Calculated properties

At the HSE06 level, AlTa4W5 (No. 123) shows an atomic volume of 16.5 Å^3/atom.
At the r2SCAN level, Ga3P2Sb (No. 119) shows an atomic volume of 22.9 Å^3/atom.
At the r2SCAN level, Al2As4BGa (No. 160) shows an atomic volume of 20.6 Å^3/atom.
According to r2SCAN+D3(BJ)+SOC, In2La3Zn (No. 123) has an atomic volume of 28.8 Å^3/atom.
According to LDA, MgS3SeZn3 (No. 156) has an atomic volume of 20.4 Å^3/atom.
At the r2SCANh+SOC level, As2Nb (No. 12) shows an atomic volume of 18.0 Å^3/atom. In the lab, it shows a volume of 18.01 Å³/atom (295 K, diffraction).
According to r2SCAN+D4, Be4O3Se (No. 215) has an atomic volume of 9.1 Å^3/atom.
At the LDA+SOC level, ordered AlAs0.5Sb0.5 (No. 156) shows an atomic volume of 25.5 Å^3/atom.
At the PET-OMat-S+D3(BJ) (machine-learned potential) level, Al2As3In3P2 (No. 160) ((0001) plane strained biaxially by +0.5%) shows an atomic volume of 25.1 Å^3/atom.
According to HISS, ordered InP0.2Sb0.8 (No. 160) ((0001) plane strained biaxially by -1.5%) has an atomic volume of 31.7 Å^3/atom.
At the Stillinger-Weber (force field) level, Cd2HgZnSe4 (Pmm2) shows an atomic volume of 26.5 Å^3/atom.
At the PBEsol level, HgNaTe (No. 12) shows an atomic volume of 31.6 Å^3/atom.
According to r2SCAN, F6PdRa (No. 166) has an atomic volume of 15.3 Å^3/atom.
At the r2SCAN+D4 level, ZnSbAs (P3m1) shows an atomic volume of 21.2 Å^3/atom.
According to PBEsol, MoPd2 (No. 71) has an atomic volume of 14.5 Å^3/atom.
According to Stillinger-Weber (force field), Cd3Hg2S5 (R3m) has an atomic volume of 25.0 Å^3/atom.
According to r2SCAN, Ga3Hf (No. 69) has an atomic volume of 16.8 Å^3/atom. When Ga3Hf (I4/mmm) is measured, the volume is 17.01 Å³/atom (diffraction).
According to PET-OMAD-S (machine-learned potential), AgBrCaI5 (No. 1) has an atomic volume of 36.6 Å^3/atom.
At the OFR2 level, GeO (No. 225) shows an atomic volume of 13.0 Å^3/atom.
According to r2SCAN-L, Ba2O6PtZr (No. 225) has an atomic volume of 14.0 Å^3/atom.
According to HISS, Mg3Hf4Zr2 (P-1) has an atomic volume of 23.1 Å^3/atom.
At the PBEsol level, Nb2Si (P63/mmc) shows an atomic volume of 15.9 Å^3/atom.
At the vdW-DF3-opt2 level, BrINbO (No. 1) shows an atomic volume of 25.3 Å^3/atom.
According to r2SCAN, Mg2Cd2Se3S (P1) has an atomic volume of 25.9 Å^3/atom.